1. monoclinic ordered Sn0.25Ge0.75Se0.5Te0.5 (Pm, monoclinic): PBE volume 27.3 Å³ per atom
2. InGaS3 (R3c): PBEsol volume 19.9 Å³ per atom
3. trigonal PtSeTe (P3m1, trigonal): PBE+D3(BJ) volume 21.8 Å³ per atom
4. hcp Al (P63/mmc): EAM (force field) volume 17.0 Å³ per atom; vs experiment: Al (Fm-3m): volume = 16.41 Å³/atom (diffraction)
5. M'-yttrium tantalate (P2/c, monoclinic): PBE volume 12.5 Å³ per atom; vs experiment: volume = 12.22 Å³/atom (diffraction)
6. orthorhombic PtPdSi2 (Pmc21, orthorhombic): PET-OMAD-S (machine-learned potential) volume 14.7 Å³ per atom
7. NiIr3Ge2Si2 (Fmm2): r2SCAN volume 13.8 Å³ per atom
8. orthorhombic ordered Hf0.5Ti0.5Si (Pmn21, orthorhombic): PET-OMat-S (machine-learned potential) volume 16.1 Å³ per atom
9. FeAg (P4/mmm): PBEsol volume 14.2 Å³ per atom
10. zinc-blende GaP (F-43m): PBE volume 20.9 Å³ per atom; vs experiment: volume = 20.24 Å³/atom (diffraction)
11. tetragonal lithium tetraselenophosphate (I-42m, tetragonal): PBE volume 23.6 Å³ per atom
12. orthorhombic lithium orthogermanate (Cmcm, orthorhombic): rigid-ion Morse (force field) volume 9.8 Å³ per atom; vs experiment: volume = 9.60 Å³/atom (diffraction)
13. triclinic SbI3Cl5F3 (P1, triclinic): r²SCAN+D3(BJ)-ATM volume 30.3 Å³ per atom
14. monoclinic ordered Bi2Se2.5Te0.5 (C2/m, monoclinic): PET-OMat-S+D3(BJ) (machine-learned potential) volume 29.3 Å³ per atom
15. tetragonal ordered Ga0.5Al0.5P (P-4m2, tetragonal): PBE volume 20.9 Å³ per atom
16. Hf3CN2 (Immm): PBEsol volume 11.7 Å³ per atom
17. hexagonal Be3Mg (P-6m2, hexagonal): r2SCAN volume 11.6 Å³ per atom
18. monoclinic PtSeS (P21/c, monoclinic): PBEsol volume 21.6 Å³ per atom
19. Si3GeN4O2 (P1): PBE volume 12.6 Å³ per atom
20. rhombohedral Rb2Sn2O3 (R-3m, rhombohedral): LDA volume 21.6 Å³ per atom; vs experiment: volume = 23.07 Å³/atom (diffraction)
21. Ba2CaWO6 (I4/m): PBE volume 15.2 Å³ per atom; vs experiment: volume = 14.76 Å³/atom (diffraction)
22. Sn2SSe (Pmn21): SevenNet-0 (machine-learned potential) volume 27.0 Å³ per atom
23. trigonal ordered In0.5Ga0.5Sb (P3m1, trigonal): PBE volume 33.3 Å³ per atom
24. cubic Rb2AgInBr6 (Fm-3m, cubic): revPBE+D3(BJ) volume 33.3 Å³ per atom